PtCu4 (#87) / SCAN+rVV10 / density of states within about 0.2 eV of the Fermi energy: 0.317 states/eV per atom
LaOsSi3 (#107), under biaxial strain of -3% in the (001) plane / SCAN+rVV10 / density of states within about 0.2 eV of the Fermi energy: 0.356 states/eV per atom / elastic strain energy: 25.20 meV atom⁻¹ / mean in-plane normal stress in the tension-positive convention: -7.813 GPa
Ru5Ga (#65), keeping the Fe5Ga lattice / HSE06 / density of states within about 0.2 eV of the Fermi energy: 0.709 states/eV per atom
Zr3N2 (#166), +1.2% strain applied along the [1-100] axis / rev-vdW-DF2 / density of states within about 0.2 eV of the Fermi energy: 0.517 states/eV per atom
NbAu3 (P63/mmc) / WC / density of states within about 0.2 eV of the Fermi energy: 0.963 states/eV per atom
ZrPd3Au2 (#65), under biaxial strain of +2% in the (001) plane / LDA / density of states within about 0.2 eV of the Fermi energy: 0.343 states/eV per atom
ScZr2Ge6 (P6/mmm) / r2SCAN / density of states within about 0.2 eV of the Fermi energy: 0.525 states/eV per atom
TiAuCuZn (#216) / LDA / density of states within about 0.2 eV of the Fermi energy: 0.425 states/eV per atom / mean Fermi velocity ⟨v_F⟩: 3.989 10⁵ m/s
MgPtIn (#216) / LDA / density of states within about 0.2 eV of the Fermi energy: 0.435 states/eV per atom / mean Fermi velocity ⟨v_F⟩: 9.123 10⁵ m/s / Hill-averaged shear modulus G_H: 25.07 GPa / aggregate Young's modulus Y (VRH): 69.44 GPa / elastic stiffness c11: 136.2 GPa / elastic stiffness c12: 82.68 GPa
LaAuN (#129) / PBEsol / density of states within about 0.2 eV of the Fermi energy: 0.332 states/eV per atom / Hill-averaged shear modulus G_H: 57.53 GPa / aggregate Young's modulus Y (VRH): 149.8 GPa / elastic stiffness c11: 191.5 GPa / elastic stiffness c12: 101.0 GPa / elastic stiffness c13: 82.90 GPa
FeNi3Al4 (P4/mmm), -2.4% biaxial strain in the (100) plane / HSE06 / density of states within about 0.2 eV of the Fermi energy: 0.224 states/eV per atom / elastic strain energy: 10.91 meV atom⁻¹ / mean in-plane normal stress in the tension-positive convention: -6.911 GPa
isoferroplatinum (FePt3), +3% strain applied along the [110] axis / PBEsol (remark: not the ground state) / density of states within about 0.2 eV of the Fermi energy: 1.152 states/eV per atom / mean Fermi velocity ⟨v_F⟩: 3.066 10⁵ m/s / spin polarization around the Fermi energy: -41.07 % / largest atomic spin magnetic moment: 3.283 Bohr magnetons / elastic strain energy: 9.358 meV atom⁻¹ / uniaxial stress (+ tensile, − compressive): 6.351 GPa; vs experiment: unstrained FePt3 (Cu3Au type, Pm-3m): ordered moment 3.3 μB (for Fe, atomically ordered, neutron diffraction)
ScBiS2 (#15), -1.6% strain applied along the [010] axis / r2SCAN / density of states within about 0.2 eV of the Fermi energy: 0.118 states/eV per atom / uniaxial stress (+ tensile, − compressive): -1.169 GPa
gupeiite (Fe3Si) / PBEsol / density of states within about 0.2 eV of the Fermi energy: 0.893 states/eV per atom / mean Fermi velocity ⟨v_F⟩: 2.091 10⁵ m/s / spin polarization around the Fermi energy: 11.88 % / largest atomic spin magnetic moment: 2.488 Bohr magnetons; vs experiment: ordered moment 2.4 μB (for Fe)
Nb4N5 (#87), under biaxial strain of -1.6% in the (001) plane / HSE06 / density of states within about 0.2 eV of the Fermi energy: 0.140 states/eV per atom / elastic strain energy: 12.15 meV atom⁻¹ / mean in-plane normal stress in the tension-positive convention: -11.56 GPa
Hf4N2AsTe (P-6m2), on the lattice of Hf4C2AsTe / WC / density of states within about 0.2 eV of the Fermi energy: 0.413 states/eV per atom
MgZr2Si (#123) / PBEsol / density of states within about 0.2 eV of the Fermi energy: 0.852 states/eV per atom / mean Fermi velocity ⟨v_F⟩: 3.706 10⁵ m/s / Hill-averaged shear modulus G_H: 48.43 GPa / aggregate Young's modulus Y (VRH): 125.6 GPa / elastic stiffness c11: 144.2 GPa / elastic stiffness c12: 85.02 GPa
alpha-Sn (Fd-3m), -0.5% biaxial strain in the (110) plane / LDA / density of states within about 0.2 eV of the Fermi energy: 0.052 states/eV per atom / elastic strain energy: 0.422 meV atom⁻¹ / mean in-plane normal stress in the tension-positive convention: -0.425 GPa
PbVO2H (#123) / r2SCAN+rVV10 (remark: not the ground state) / density of states within about 0.2 eV of the Fermi energy: 0.368 states/eV per atom / spin polarization around the Fermi energy: 96.67 % / largest atomic spin magnetic moment: 1.806 Bohr magnetons
Y2Ga (#140) / TM / density of states within about 0.2 eV of the Fermi energy: 1.438 states/eV per atom
Ba2Ga (I4/mmm) / WC / density of states within about 0.2 eV of the Fermi energy: 0.717 states/eV per atom / mean Fermi velocity ⟨v_F⟩: 4.866 10⁵ m/s
HfCuGaAl (Pmmm) / MS2 / density of states within about 0.2 eV of the Fermi energy: 0.325 states/eV per atom / mean Fermi velocity ⟨v_F⟩: 6.580 10⁵ m/s
TiWPtAl3 (#38) / AM05 / density of states within about 0.2 eV of the Fermi energy: 0.372 states/eV per atom
TaMo5 (#10), +2% strain applied along the [100] axis / r2SCAN / density of states within about 0.2 eV of the Fermi energy: 0.480 states/eV per atom / elastic strain energy: 5.387 meV atom⁻¹ / uniaxial stress (+ tensile, − compressive): 5.405 GPa